{"compound": "tetragonal PbZn2PSb", "space_group": "#99", "system": "at 4 GPa", "method": "PW91", "atomic volume [A^3/atom]": 24}
{"compound": "trigonal ZrNb2Mo3N6", "space_group": "#156", "method": "PBEsol", "atomic volume [A^3/atom]": 10}
{"compound": "trigonal ReSSe", "space_group": "#156", "method": "vdW-DF-C09", "atomic volume [A^3/atom]": 18}
{"compound": "InGa2ScN4", "space_group": "P-42m", "method": "SevenNet-0 (machine-learned potential)", "atomic volume [A^3/atom]": 13}
{"compound": "GeSi5N8", "space_group": "R-3m", "method": "PET-OMAD-S (machine-learned potential)", "atomic volume [A^3/atom]": 9}
{"compound": "monoclinic Sn2Ge3Si3", "space_group": "#6", "method": "GFN1-xTB (tight binding)", "atomic volume [A^3/atom]": 25}
{"compound": "6H-carborundum", "method": "PBEsol", "atomic volume [A^3/atom]": 10, "experimental value": "volume 10.36 Å³/atom (6-layer polytype, diffraction)"}
{"compound": "tetragonal In2ScAlN4", "space_group": "#82", "method": "MACE-MPA-0 (machine-learned potential)", "atomic volume [A^3/atom]": 14}
{"compound": "monoclinic NiAuAg6In4", "space_group": "#8", "method": "PET-OMAD-S (machine-learned potential)", "atomic volume [A^3/atom]": 18}
{"compound": "PtSeS", "space_group": "P3m1", "method": "r2SCAN+D3(BJ)", "atomic volume [A^3/atom]": 20}
{"compound": "wurtzite InN", "space_group": "P63mc", "system": "-1.5% biaxial strain in the (10-10) plane", "method": "GFN1-xTB (tight binding)", "atomic volume [A^3/atom]": 17, "experimental value": "unstrained InN (P63mc): volume 15.39 Å³/atom (diffraction)"}
{"compound": "cubic In4Se3S", "space_group": "#221", "method": "PET-OMat-S (machine-learned potential)", "atomic volume [A^3/atom]": 25}